r2SCAN+U, with HSE06's ε∞ run on cubic CoO [Fm-3m, No. 225] (remark: with the DFT code's ε∞) finished: static εr = 13; vs experiment: static permittivity 12.9 (298 K, at 100 Hz to 10 GHz)
an optimally tuned hybrid run on antifluorite K2S, on the r2SCAN+rVV10 structure finished: computed direct gap Eg^dir = 5.08 eV
DFT (PBE) run on Bi2Ga4O9 [Pbam] finished: E_form = -1.6 eV atom⁻¹
SCAN run on wurtzite CuH finished: E_form = 0.1 eV atom⁻¹; vs experiment: formation enthalpy 5.1 kcal/mol (298 K)
PBE0 run on baghdadite (Ca3ZrSi2O9) finished: V/N = 13 Å³ per atom; vs experiment: volume 13.05 Å³/atom (diffraction)
DD-RSH-CAM with spin-orbit coupling run on ScSI [Pmmn, No. 59], on the r2SCAN+rVV10 structure finished: computed band-gap energy = 3.2 eV
rev-vdW-DF2 run on beta-SrCN2 [R-3m, No. 166] finished: E_form = -0.9 eV atom⁻¹; vs experiment: SrCN2 (phase not stated): formation enthalpy -72.5 kcal/mol, or -0.786 eV/atom (298 K)
LAK run on zircon-type LuVO4 [I41/amd, No. 141] finished: V/N = 13 Å³ per atom; vs experiment: volume 12.80 Å³/atom (298 K, diffraction)
SCAN run on euclase (BeAlSiO4(OH)) finished: elastic modulus C33 = 329 GPa, elastic modulus C44 = 110 GPa, elastic modulus C66 = 82.6 GPa
r2SCAN+rVV10 run on L12 ZrRh3 finished: G (polycrystalline average) = 125 GPa, isotropic Young's modulus = 320 GPa, aggregate Poisson's ratio = 0.276, elastic modulus C11 = 356 GPa, elastic modulus C12 = 179 GPa, elastic modulus C13 = 179 GPa
optB86b-vdW run on gamma-CuBr [F-43m] finished: elastic modulus C33 = 56.1 GPa, elastic modulus C44 = 15.5 GPa, elastic modulus C66 = 15.5 GPa; vs experiment: C44 14.7 GPa
SCAN run on BiTaO4 [Pnna, No. 52] finished: V/N = 14 Å³ per atom; vs experiment: volume 13.72 Å³/atom (diffraction)
r2SCAN+rVV10 run on alpha-Li2IrO3 [C2/m, No. 12] (remark: without LO-TO splitting) finished: top zone-centre optical mode = 631 cm⁻¹; vs experiment: highest zone-centre phonon 640 cm⁻¹ (powder, micro-Raman)
rev-vdW-DF2 run on chalcostibite CuSbS2 [Pnma, No. 62] (remark: without LO-TO splitting) finished: top zone-centre optical mode = 329 cm⁻¹; vs experiment: CuSbS2 (chalcostibite, Pnma): highest zone-centre phonon 335 cm⁻¹ (film, Raman)
SCAN run on LiGaO2 [Pna21] finished: V/N = 11 Å³ per atom; vs experiment: volume 10.75 Å³/atom (diffraction)
revPBE run on CsNbB2O6 [Pmn21] finished: V/N = 16 Å³ per atom; vs experiment: volume 14.58 Å³/atom (diffraction)